Simulation summary

## TiCoNiCu, slab cut parallel to the (110) plane, around 8 angstroms thick, outermost copper swapped out for molybdenum
PBEsol results
work function: 4.32 eV

## hexagonal Ta2S3 (space group P6_322), Sb replacing Ta (site 1 of 3), site fraction 1/24
r²SCAN results
density of states within about 0.4 eV of the Fermi level: 0.417 states/eV per atom

## monoclinic LuVO4 (lutetium orthovanadate) (space group C2/c), Ru replacing Lu, site fraction 1/4
PBEsol results
substitution energy: 9.52 eV

## monoclinic VSn3SSe7 (space group Cm)
rVV10 results
volume: 25.4 Å³/atom

## hexagonal TaNbCAs (space group P6_3mc), W replacing Ta, site fraction 1/8
HSE12 results
density of states within about 0.4 eV of the Fermi level: 0.257 states/eV per atom

## rhombohedral Fe3PtNi4 (space group R-3m), neutral Pt antisite on the Fe site, supercell of 32 atoms
HISS results
density of states within about 0.4 eV of the Fermi level: 0.204 states/eV per atom
spin polarisation near the Fermi level: -16.40 %
largest spin moment on one atom: 3.413 μB

## orthorhombic Ni3V2O8 (nickel orthovanadate) (space group Cmce)
HSE12 results
computed widest gap near the Fermi level: 4.148 eV
computed gap between filled and empty levels: 4.148 eV
largest spin moment on one atom: 1.752 μB
observed: band gap = 2.35 eV (Kagome staircase, commensurate antiferromagnetic state, single crystal, 1.6 K, optical absorption), ordered moment = 2.28 μB (single crystal, for Ni, 0.1 K, single-crystal neutron diffraction)

## tetragonal In8Se (space group I4/mmm)
r²SCAN results
density of states within about 0.2 eV of the Fermi level: 0.441 states/eV per atom